Q: What does PET-OMat-S (machine-learned potential) give for Mo₄NbSi (space group Amm2) (+2% uniaxial strain along [001]) (remark: without LO-TO splitting)?
A: The highest-frequency Γ mode without LO–TO splitting is 283 cm-1.

Task: estimate the DFT-r2SCAN result for Al₃Ga₂O₈ (space group C2/m) (+2% biaxial strain in the (010) plane, other dimensions held) (remark: without LO-TO splitting).
Answer: highest-frequency Γ mode without LO–TO splitting 746 cm-1

Task: estimate the PET-OMat-S (machine-learned potential) result for CoGe₂ (space group Cmce) (-0.75% biaxial strain in the (001) plane) (remark: without LO-TO splitting).
Answer: highest-frequency Γ mode without LO–TO splitting 278 cm-1

Task: estimate the SevenNet-l3i5 (machine-learned potential) result for SSc₂ (space group P3̄m1) (remark: without LO-TO splitting).
Answer: highest-frequency Γ mode without LO–TO splitting 293 cm-1

Q: What does DFT-r2SCAN give for NbO (space group Pm-3m) (+1% biaxial strain in the (110) plane) (remark: without LO-TO splitting)?
A: The highest-frequency Γ mode without LO–TO splitting is 485 cm-1.

Task: estimate the HISS result for rock-salt GaTe (space group Fm-3m) (remark: without LO-TO splitting).
Answer: highest-frequency Γ mode without LO–TO splitting 62 cm-1
Experimentally, GaTe (C2/m) has a highest zone-centre phonon of 284 cm⁻¹ (Raman scattering).

Task: estimate the DFT-PBEsol result for S₂Si (space group Pnnm) (remark: without LO-TO splitting).
Answer: highest-frequency Γ mode without LO–TO splitting 507 cm-1
When S2Si (bulk chain structure of edge-sharing tetrahedra, Ibam) is measured, the highest zone-centre phonon is 630 cm⁻¹ (Raman).

Q: What does DFT-r2SCAN give for CoPd₃ (space group P4/mmm) (remark: without LO-TO splitting)?
A: The highest-frequency Γ mode without LO–TO splitting is 242 cm-1.

Task: estimate the DFT-r2SCAN result for MoO₁₂Y₆ (space group R3̄) (-1.5% uniaxial strain along [11-20]) (remark: without LO-TO splitting).
Answer: highest-frequency Γ mode without LO–TO splitting 763 cm-1

Task: estimate the DFT-r2SCAN result for CGe₄Sn (space group I4̄m2) (at 3 GPa) (remark: without LO-TO splitting).
Answer: highest-frequency Γ mode without LO–TO splitting 511 cm-1

Q: What does DFT-PBEsol give for bixbyite Al₂O₃ (remark: without LO-TO splitting)?
A: The highest-frequency Γ mode without LO–TO splitting is 795 cm-1.
Experiment gives Al2O3 (corundum, R-3c) a highest zone-centre phonon of 751 cm⁻¹ (ceramic, Raman backscattering).

Task: estimate the optB88-vdW result for LiMg₂NTe (space group P4/mmm) (remark: without LO-TO splitting).
Answer: highest-frequency Γ mode without LO–TO splitting 494 cm-1

Task: estimate the DFT-HSE06 result for ilmenite NiTiO3 (space group R-3) (+4.5% uniaxial strain along [1-100], other dimensions held) (remark: not the ground state; without LO-TO splitting).
Answer: highest-frequency Γ mode without LO–TO splitting 689 cm-1
Experimentally, unstrained NiTiO3 (R-3) has a highest zone-centre phonon of 705 cm⁻¹ (powder, Raman spectroscopy).

Q: What does DFT-PBEsol give for N₂TaZr (space group P6̄2m) (remark: without LO-TO splitting)?
A: The highest-frequency Γ mode without LO–TO splitting is 617 cm-1.

Q: What does DFT-PBEsol give for BaMgTe₂ (space group Cmcm) (remark: without LO-TO splitting)?
A: The highest-frequency Γ mode without LO–TO splitting is 283 cm-1.

Task: estimate the PET-MAD-S 1.6+D3(BJ) (machine-learned potential) result for CuFrS (space group Cmcm) (remark: without LO-TO splitting).
Answer: highest-frequency Γ mode without LO–TO splitting 416 cm-1

Q: What does DFT-r2SCAN give for SiSn (space group P6̄m2) (at 2 GPa) (remark: without LO-TO splitting)?
A: The highest-frequency Γ mode without LO–TO splitting is 458 cm-1.

Task: estimate the PET-OMAD-S (machine-learned potential) result for CHfN₃Nb₃ (space group Pm3̄m) (remark: without LO-TO splitting).
Answer: highest-frequency Γ mode without LO–TO splitting 544 cm-1

Q: What does DFT-r2SCAN give for NbO₄Sr₂ (space group I4/mmm) (at 5 GPa) (remark: without LO-TO splitting)?
A: The highest-frequency Γ mode without LO–TO splitting is 675 cm-1.

Q: What does DFT-PBEsol give for Ba₂Nb₂O₇ (space group C2/m) (+3% uniaxial strain along [010], other dimensions held) (remark: without LO-TO splitting)?
A: The highest-frequency Γ mode without LO–TO splitting is 875 cm-1.

Task: estimate the DFT-PBEsol result for CdZn2S2Se (space group I-4m2) (at 3 GPa) (remark: without LO-TO splitting).
Answer: highest-frequency Γ mode without LO–TO splitting 323 cm-1

Q: What does DFT (LDA) give for SrAg2Se2 (space group P-3m1) (remark: without LO-TO splitting)?
A: The highest-frequency Γ mode without LO–TO splitting is 175 cm-1.

Task: estimate the PET-OMAD-S (machine-learned potential) result for S₂Sr₃Te (space group P3̄m1) (remark: without LO-TO splitting).
Answer: highest-frequency Γ mode without LO–TO splitting 239 cm-1

Q: What does DFT-r2SCAN give for O₃SnSr (space group C2/m) (remark: without LO-TO splitting)?
A: The highest-frequency Γ mode without LO–TO splitting is 705 cm-1.

Task: estimate the MACE-MPA-0 (machine-learned potential) result for AsBa₄P (space group P4/mmm) (remark: without LO-TO splitting).
Answer: highest-frequency Γ mode without LO–TO splitting 157 cm-1

Task: estimate the DFT-r2SCAN result for Al3N2As (space group P3m1) (remark: without LO-TO splitting).
Answer: highest-frequency Γ mode without LO–TO splitting 712 cm-1

Q: What does PET-OMAD-S (machine-learned potential) give for As₃Ga₂N₃Sb₄ (space group Pmm2) (on the lattice of Ga2Al4N3As3) (remark: without LO-TO splitting)?
A: The highest-frequency Γ mode without LO–TO splitting is 628 cm-1.

Task: estimate the MACE-MPA-0+D3(BJ) (machine-learned potential) result for Cd2SiTe4 (space group I-42m) (remark: without LO-TO splitting).
Answer: highest-frequency Γ mode without LO–TO splitting 352 cm-1

Q: What does DFT-PBEsol give for Ta3Pt4Cu (space group Pmmm) (remark: without LO-TO splitting)?
A: The highest-frequency Γ mode without LO–TO splitting is 188 cm-1.

Q: What does PET-OMat-S (machine-learned potential) give for CoSb2-type IrN₂ (+1.5% uniaxial strain along [100]) (remark: without LO-TO splitting)?
A: The highest-frequency Γ mode without LO–TO splitting is 834 cm-1.

Q: What does DFT-PBEsol give for hcp Ca (space group P63/mmc) (remark: without LO-TO splitting)?
A: The highest-frequency Γ mode without LO–TO splitting is 153 cm-1.

Task: estimate the PET-OMat-S (machine-learned potential) result for Al₃As₂InP₂ (space group P3m1) (remark: without LO-TO splitting).
Answer: highest-frequency Γ mode without LO–TO splitting 435 cm-1